ZrPtS4 [C2/m], ε_[001] = -1.6%, uniaxial by SCAN => theoretical minimum vertical band gap 1.002 eV
YInB2N4 [Cm], 10 GPa by GGA-PBEsol => theoretical minimum vertical band gap 0.778 eV
GeSi7 [Amm2] by HSE06@PBE => theoretical minimum vertical band gap 1.205 eV
AgZn2InSe4 [I-42m] by HSE06@PBE => theoretical minimum vertical band gap 1.418 eV
ZnCdSc4O8 [F-43m] by HSE => theoretical minimum vertical band gap 4.750 eV
normal spinel Mg2SnO4 [Fd-3m], at 10 GPa by GGA-PBE => theoretical minimum vertical band gap 2.256 eV
W4SSe7 [P3m1] by HSE06@PBE => theoretical minimum vertical band gap 1.629 eV
Y2Sc2AlIn3N8 [P2] by B3LYP => theoretical minimum vertical band gap 2.523 eV
MoSeTe [P-6m2] by revPBE => theoretical minimum vertical band gap 0.569 eV
ScCuS2 [P3m1], ε_[0001] = -0.8%, uniaxial by PBEsol0 => theoretical minimum vertical band gap 3.332 eV; vs experimental value: unstrained ScCuS2 (P3m1): smallest direct gap 2.3 eV (optical absorption)
In2GaAs3 [Imm2], at the lattice parameters of In2GaP3 by LDA => theoretical minimum vertical band gap 0.348 eV
NaCa2Sb3O10 [P4/mmm] by r²SCAN => theoretical minimum vertical band gap 0.810 eV
SnSiO4 [P2_1] by revPBE+D3 => theoretical minimum vertical band gap 2.742 eV
RbLiSO [P3m1] by PBE+D3 => theoretical minimum vertical band gap 0.706 eV
ScAlO3 perovskite by HSE => theoretical minimum vertical band gap 6.777 eV
LiAsF6 [R-3] by GW (G0W0 from PBE) => theoretical minimum vertical band gap 10.68 eV